DFT results

[r2SCAN] ordered Cd₀.₄Zn₀.₆Te in R3m, rhombohedral: length of lattice vector a = 4.437 Å, unit cell dimension c = 54.82 Å
[r2SCAN] Mg12Sc in I4/mmm, Zn substituting for Mg (10-fold site), 8.33% Zn: length of lattice vector a = 10.03 Å, unit cell dimension c = 5.710 Å, average distance from the dopant site to its 10 nearest neighbors = 2.908 Å, relative change in volume per atom = -4.469 %
[r2SCAN] Ge₆Hf₄Ru₇ in Im-3m, cubic, Nb_Hf defect, substituted fraction x = 1/8: length of lattice vector a = 8.093 Å, average distance from the dopant site to its 12 nearest neighbors = 2.858 Å, relative change in volume per atom = -0.439 %
[r2SCAN] Hf₅NbRu₆ in Immm, orthorhombic: length of lattice vector a = 4.553 Å, lattice constant b = 6.430 Å, unit cell dimension c = 13.65 Å
[r2SCAN] Mo₃N₂ in R-3c, rhombohedral: length of lattice vector a = 5.005 Å, unit cell dimension c = 15.67 Å, crystal density = 9.259 g cm⁻³, mean distance to the closest neighbouring atom = 2.078 Å, shortest nearest-neighbor distance = 2.078 Å
[r2SCAN] Ca₆GaMg in I4/mmm, tetragonal: length of lattice vector a = 5.414 Å, unit cell dimension c = 19.05 Å
[r2SCAN] LaCuIrGe2 in I-4m2: length of lattice vector a = 4.224 Å, unit cell dimension c = 10.42 Å, crystal density = 9.642 g cm⁻³, mean distance to the closest neighbouring atom = 2.630 Å, shortest nearest-neighbor distance = 2.470 Å
[r²SCAN+D3(BJ)] Hf₂Pt₂Se₅Te₃ in Pm, monoclinic: length of lattice vector a = 6.294 Å, lattice constant b = 3.807 Å, unit cell dimension c = 12.57 Å
[r2SCAN] Pb₄Se₂Sn₃Te₅ in Cm, monoclinic, Sb_Pb defect (site 4 of 4), substituted fraction x = 1/12 (remark: doubtful): length of lattice vector a = 7.741 Å, unit cell dimension c = 26.25 Å, relative change in volume per atom = -0.197 %
[r2SCAN] ScIn2Al2N5 in Imm2: length of lattice vector a = 3.322 Å, lattice constant b = 17.10 Å, unit cell dimension c = 4.602 Å
[r2SCAN] Ga₂Sc₂Zr in P4/mbm, tetragonal: length of lattice vector a = 7.638 Å, unit cell dimension c = 3.435 Å
[r2SCAN] HfIr₂Mn in Fm-3m, cubic: length of lattice vector a = 6.332 Å, crystal density = 16.17 g cm⁻³, mean distance to the closest neighbouring atom = 2.742 Å, shortest nearest-neighbor distance = 2.742 Å
[PBEsol] pyrochlore gadolinium titanate, Hf_Gd defect, substituted fraction x = 1/8: length of lattice vector a = 10.13 Å, average distance from the dopant site to its 2 nearest neighbors = 2.047 Å, relative change in volume per atom = 0.077 %
[r2SCAN] Cd₂MgO₄Zn in Cm, monoclinic: length of lattice vector a = 12.46 Å, lattice constant b = 3.397 Å, unit cell dimension c = 11.90 Å
[r2SCAN] BeN₂OSr₃ in P4/mmm, tetragonal, Li_Be defect, substituted fraction x = 1/4: length of lattice vector a = 3.749 Å, unit cell dimension c = 8.678 Å, average distance from the dopant site to its 2 nearest neighbors = 1.842 Å, relative change in volume per atom = 1.383 %
[r2SCAN] Ni₃Rh in P6₃/mmc, hexagonal: length of lattice vector a = 5.082 Å, unit cell dimension c = 4.118 Å, crystal density = 10.06 g cm⁻³, mean distance to the closest neighbouring atom = 2.503 Å, shortest nearest-neighbor distance = 2.490 Å
[HSE06] Cd₂S₅Se₃Zn₆ in P3m1, trigonal: length of lattice vector a = 3.974 Å, unit cell dimension c = 26.26 Å
[r2SCAN] BBaIr₂P in I4mm, tetragonal, Al_B defect, substituted fraction x = 1/5: length of lattice vector a = 3.982 Å, unit cell dimension c = 12.07 Å, average distance from the dopant site to its 4 nearest neighbors = 2.448 Å, relative change in volume per atom = 2.207 %
[r2SCAN] Ba2PtCuZn6 in R-3m, Cd substituting for Zn, 1 in 18: length of lattice vector a = 6.630 Å, unit cell dimension c = 17.37 Å, average distance from the dopant site to its 6 nearest neighbors = 2.870 Å, relative change in volume per atom = 1.335 %
[r2SCAN] GePRu₂Sr in I4mm, tetragonal, Pd_Ru defect, substituted fraction x = 1/10: length of lattice vector a = 4.153 Å, unit cell dimension c = 10.73 Å, average distance from the dopant site to its 4 nearest neighbors = 2.465 Å, relative change in volume per atom = 0.290 %
[r2SCAN] sodium cyanide phase III: length of lattice vector a = 3.590 Å, lattice constant b = 5.373 Å, unit cell dimension c = 4.844 Å, crystal density = 1.742 g cm⁻³, mean distance to the closest neighbouring atom = 1.606 Å, mean nearest-neighbor distance dNN(N) = 1.173 Å; vs expt.: a = 3.622, b = 5.447, c = 4.829 Å (5 K, powder diffraction, on the paper's own axes); NaCN (cubic, Fm-3m): density = 1.6 g/cm³
[HSE06] CdSe₃Zn₂ in I-4m2, tetragonal: length of lattice vector a = 4.119 Å, unit cell dimension c = 17.68 Å
[PBEsol] Ba3Ag2Sn2, (001) film, about 8 Å thick (on the ordered crystal's own axes): length of lattice vector a = 4.926 Å, lattice constant b = 12.35 Å, mean distance to the closest neighbouring atom = 2.995 Å, height difference Δz between the highest and lowest atoms = 5.771 Å
[r²SCAN+D3(BJ)] Ni₂PTe₂ in P6₃/mmc, hexagonal: length of lattice vector a = 3.581 Å, unit cell dimension c = 17.34 Å, crystal density = 6.957 g cm⁻³, mean distance to the closest neighbouring atom = 2.424 Å, average interlayer spacing = 8.671 Å
[r2SCAN] ordered Ta₀.₃₇₅Nb₀.₆₂₅N in P-6m2, hexagonal, C_N defect (site 1 of 4), with 4.17% carbon: length of lattice vector a = 2.968 Å, unit cell dimension c = 22.33 Å, average distance from the dopant site to its 6 nearest neighbors = 2.197 Å, relative change in volume per atom = 0.138 %
[r2SCAN] HfRuCoAl in F-43m: length of lattice vector a = 6.113 Å
[r²SCAN+D3(BJ)] α-antimony telluride, Li_Sb defect, substituted fraction x = 1/14: length of lattice vector a = 4.241 Å, unit cell dimension c = 30.89 Å, average distance from the dopant site to its 6 nearest neighbors = 3.017 Å, relative change in volume per atom = -1.961 %
[r2SCAN] magnesium indium selenide (MgIn₂Se₄) in P-42m, tetragonal: length of lattice vector a = 5.820 Å, unit cell dimension c = 5.934 Å
[r2SCAN] cesium bromodiiodide (CsI₂Br) in Pnma, orthorhombic: length of lattice vector a = 10.98 Å, lattice constant b = 6.722 Å, unit cell dimension c = 9.861 Å
[HSE06] LuBiO3 in Pnma, Ti substituting for Bi, 25% Ti: length of lattice vector a = 5.986 Å, lattice constant b = 8.120 Å, unit cell dimension c = 5.754 Å, average distance from the dopant site to its 3 nearest neighbors = 1.866 Å, relative change in volume per atom = -3.387 %
[r2SCAN] Ba2PdGe in R3m: length of lattice vector a = 4.533 Å, unit cell dimension c = 26.80 Å, crystal density = 4.739 g cm⁻³, mean distance to the closest neighbouring atom = 2.978 Å, shortest nearest-neighbor distance = 2.617 Å
[r2SCAN] calcium iridate (CaIrO₃) in P6₃22, hexagonal, Cr_Ir defect, substituted fraction x = 1/6: length of lattice vector a = 5.477 Å, unit cell dimension c = 5.152 Å, average distance from the dopant site to its 6 nearest neighbors = 1.946 Å, relative change in volume per atom = -0.881 %